First-principles data

- CsRb5Te3 [Pnma, no. 62]: DFT (PBEsol) formation energy -1.0 eV per atom
- Co7Ge2 [Im-3m, no. 229]: DFT (r2SCAN) B_0 188 GPa
- GeTa2O7 [P2/c, no. 13]: r2SCAN+rVV10 computed minimum vertical gap between the valence and conduction bands 3.95 eV
- MnCo4Al3 [Im-3m, no. 229]: DFT (r2SCAN) cell volume per atom 11 Å^3/atom
- chalcocyanite (CuSO4): r2SCAN+U formation energy -1.3 eV per atom; vs measured: formation enthalpy = -184.7 kcal/mol (291 K)
- VWSn2 [C2/m, no. 12]: DFT (r2SCAN) total magnetic moment per atom 0.0 μ_B/atom
- Th2HfZr3Se6S6 [P-1, no. 2]: r2SCAN+rVV10 formation energy -1.7 eV per atom
- LuNbO3 [P6_3/mcm, no. 193]: DFT (r2SCAN) computed minimum vertical gap between the valence and conduction bands 0.74 eV
- Au21C10Se10 [P1, no. 1], spin polarization neglected: r2SCAN+rVV10 computed electronic band gap 0.0 eV
- BaY2Mg2C3 [P-1, no. 2]: DFT (r2SCAN) cell volume per atom 23 Å^3/atom
- SnSe7 [P1]: r2SCAN+rVV10 cell volume per atom 27 Å^3/atom
- ZrN [P63/mmc]: DFT (r2SCAN) cell volume per atom 12 Å^3/atom; vs measured: ZrN (Fm-3m): volume = 11.99 Å³/atom (diffraction)
- Y2Mn4C5 [C2/m, no. 12], (100) slab: DFT (r2SCAN) surface energy σ 1.6 J/m²
- InSe [C2/m, no. 12], (001) slab: r2SCAN+rVV10 surface energy σ 0.5 J/m²
- GaSn3Sb [C2/m, no. 12], (11-1) slab: r2SCAN+rVV10 surface energy σ 0.7 J/m²
- Co3C2 [P-3m1, no. 164]: DFT (r2SCAN) cell volume per atom 10 Å^3/atom